Formula, Space group, Case, observed, Functional, Remark, Electron affinity [eV]
ordered Sn0.5Ge0.5O2, "I41md, no. 109", "(110)-oriented surface, 9.2-Å-thick slab", -, DFT (PBEsol), -, 6.34
Be2CaAs2, "P-3m1, no. 164", "(11-20)-oriented surface, 11.4-Å-thick slab", -, SCAN, -, 2.74
SnS2, "Fd-3m, no. 227", "(001)-oriented surface, 7.8-Å-thick slab", "SnS2 (2H polytype, hexagonal layered, P-3m1): electron affinity 4.16 eV (single crystal, (001) face, 300 K, IPES and XPS secondary electron cut-off)", DFT (PBE), -, 4.75
VLuAs2Cl2, "Pm, no. 6", "2D slab, 2 layers thick", -, r2SCAN+rVV10, doubtful, 5.36
ferroelectric LiNbO3, R3c, "(11-20) surface, 10.1 Å film", LiNbO3 (R3c): electron affinity 1.5 eV, DFT (PBE), -, 3.78
ZnGeN2, "R3m, no. 160", "(11-20)-oriented surface, 4.8-Å-thick slab", -, BLYP, -, 4.73
AlBNP, "P3m1, no. 156", "(11-20)-oriented surface, 11.1-Å-thick slab", -, DFT (PBE), -, 3.47
ordered CaSe0.5Te0.5, "R-3m, no. 166", "(11-20)-oriented surface, 8.7-Å-thick slab", -, DFT (PBE), -, 2.63
MoWS2O2, -, 2D slab, -, TPSS, -, 4.28
BiSbSTe2, -, 2D slab, -, SCAN, -, 4.34
InI, -, "(010) film, about 12 Å thick, with Tl for the outermost In", -, DFT (PBE), -, 2.62
Al3P2As, "Pmn21, no. 31", "(100)-oriented surface, 9.9-Å-thick slab", -, DFT (PBE), -, 4.61
c-BN, -, "(110)-oriented surface, 5.1-Å-thick slab", "BN (cubic, F-43m): electron affinity -0.3 eV", DFT (PBEsol), -, 4.01
Mo2S3Te, -, sheet, -, DFT (PBEsol), -, 3.88
InCuNa2P2, "P-4m2, no. 115", "(001)-oriented surface, 7.1-Å-thick slab", -, DFT (PBE), -, 2.08
Ga2NP, P3m1, "(11-20) surface, 5.3 Å film", -, PBEsol+D3(BJ), -, 4.38